Experiment gives AgI (P63mc) a volume of 34.03 Å³/atom (diffraction).
Task: estimate the GFN1-xTB (tight binding) result for β-AgI in P63mc.
Answer: volume per atom 36.0 Å³ per atom

Task: estimate the PBEsol result for LaFeIn2 in Cmmm, no. 65.
Answer: density 7.387 g/cm³, nearest-neighbor distance averaged over all atoms 2.774 Å, lattice parameter a 4.563 Å, cell parameter along the b axis 18.61 Å, cell length c 4.494 Å and average distance from the Fe site to its 6 nearest neighbors 2.573 Å

Task: estimate the SevenNet-0 (machine-learned potential) result for Ge2NbZrO6 in P4/mmm, no. 123.
Answer: volume per atom 13.9 Å³ per atom

Q: What does PBE give for zinc metastannate (ZnSnO3) in R3c, no. 161 (+0.75% uniaxial strain along [0001])?
A: The E_strained − E_unstrained is 0.312 meV per atom and the axial stress under uniaxial loading (tensile positive) is 1.351 GPa.

Task: estimate the PBEsol result for Pt3Pd in Cmmm, no. 65.
Answer: lattice parameter a 5.534 Å, cell parameter along the b axis 7.800 Å, cell length c 2.753 Å, density 19.33 g/cm³ and nearest-neighbor distance averaged over all atoms 2.753 Å

Task: estimate the PBE+U result for double perovskite Lu2CoMnO6.
Answer: calculated k-mesh bandgap (can be wider than the actual bandgap, values under 0.1 eV given as 0) 1.46 eV

Task: estimate the PBEsol result for Sc3GaN4 in R-3m, no. 166 (+2.25% uniaxial strain along [11-20], other dimensions held) (remark: doubtful: the gap is so narrow that the bands may be inverted).
Answer: conduction-band effective mass 0.35 m₀

When Ag2O (Pn-3m) is measured, the band gap is 1.2 eV (300 K).
Task: estimate the r²SCAN result for cuprite-type silver(I) oxide.
Answer: calculated electronic band gap 0.24 eV

Task: estimate the RPBE result for ScInO3 in R32 (-1.5% biaxial strain in the (0001) plane).
Answer: volume per atom 12.8 Å³ per atom

Q: What does r²SCAN give for HfTi2NbSi4 in Pmmm, no. 47 (-2.4% biaxial strain in the (001) plane)?
A: The longest Nb–neighbour distance in the first coordination sphere is 2.910 Å and the strain along the (001) plane normal is 2.394 %.

Q: What does LDA give for W3ZrSi5 in Cm, no. 8?
A: The E_f is -0.30 eV atom⁻¹.

Q: What does mBJ give for SnSiO4 in C2, no. 5?
A: The direction-averaged hole mass m_h (harmonic mean) is 2.857 m₀.

When Ge3N4 (Fd-3m) is measured, the highest zone-centre phonon is 854 cm⁻¹ (polycrystal, Raman).
Q: What does PBEsol give for germanium(IV) nitride (Ge3N4) in I-43d, no. 220 (remark: without LO-TO splitting)?
A: The highest optical phonon frequency at Γ is 834 1/cm.

Task: estimate the r²SCAN result for ScLuY2O6 in I-42m.
Answer: volume per atom 14.1 Å³ per atom

In the lab, Cs2CdSe2O6 (R-3m) shows a volume of 18.52 Å³/atom (298 K, diffraction).
Q: What does PET-OMat-S (machine-learned potential) give for Cs2CdSe2O6 in R-3m?
A: The volume per atom is 19.7 Å³ per atom.

In experiments on unstrained Ta2O5 (Pmmm), the volume is 12.73 Å³/atom (diffraction).
Task: estimate the PBEsol result for Ta2O5 in Pmm2 (+3% uniaxial strain along [010]).
Answer: volume per atom 12.6 Å³ per atom

Q: What does PBE+U give for SrFeCo4O7 in Cmc21?
A: The highest spin magnetic moment among all atomic sites is 4.270 Bohr magnetons.

Q: What does RPBE give for bismuth nickelate (BiNiO3) in P4mm, no. 99?
A: The D(E) averaged from about 0.2 eV below to about 0.2 eV above E_F is 0.336 states/eV per atom.

Q: What does PBE give for a two-dimensional structure of In3GaSe4 (+2% biaxial strain in its plane) (remark: doubtful)?
A: The ionization potential (IP) is 5.80 eV.

Q: What does PBE give for Ba2HfO4 in I4/mmm, no. 139 (at 8 GPa)?
A: The calculated min. direct gap is 3.616 eV.

Task: estimate the PBEsol result for YPt2InAs in P4/nmm, no. 129 (on the lattice of YPt2InSb).
Answer: D(E) averaged from about 0.2 eV below to about 0.2 eV above E_F 0.621 states/eV per atom

Q: What does PET-OMat-S (machine-learned potential) give for SbB3P4 in R3m, no. 160 (at 3 GPa)?
A: The volume per atom is 14.4 Å³ per atom.

Task: estimate the PBE result for VO in R-3m (+1% uniaxial strain along [0001], other dimensions held).
Answer: total magnetic moment per atom 0.00 μB/atom

Task: estimate the r2SCAN+D3(BJ) result for TaPI in P3m1.
Answer: calculated electronic band gap 0.00 eV

Q: What does revPBE+U give for NaSr2LaTi4O12 in P-42m, no. 111 (+1.6% biaxial strain in the (001) plane)?
A: The volume per atom is 12.6 Å³ per atom.

Task: estimate the GW (G0W0@PBEsol) result for Pb2SnTiO6 in Pmm2, no. 25 (+4.5% shear strain between [100] and [010]).
Answer: calculated min. direct gap 3.237 eV

Task: estimate the PET-OMAD-S (machine-learned potential) result for TaNbN in Cm.
Answer: E_f -1.08 eV atom⁻¹

Q: What does PBE0 give for monoclinic indium vanadate in C2/m, no. 12?
A: The calculated min. direct gap is 5.362 eV.

Task: estimate the r²SCAN result for 3R-cuprous aluminate (-0.8% biaxial strain in the (0001) plane).
Answer: E_strained − E_unstrained 1.906 meV per atom and average of the two in-plane principal stresses (tension taken as positive) -3.168 GPa

Task: estimate the rev-vdW-DF2 result for Al3B5As8 in Pmm2, no. 25 (remark: doubtful).
Answer: cell parameter along the b axis 7.252 Å

Task: estimate the r²SCAN result for GaAlO3 in Pm-3m, no. 221 (remark: without LO-TO splitting).
Answer: highest optical phonon frequency at Γ 868 1/cm

In the lab, Fe (Im-3m) shows a bulk modulus of 173 GPa (bcc).
Q: What does revTPSS give for bcc iron?
A: The bulk modulus K is 227 GPa.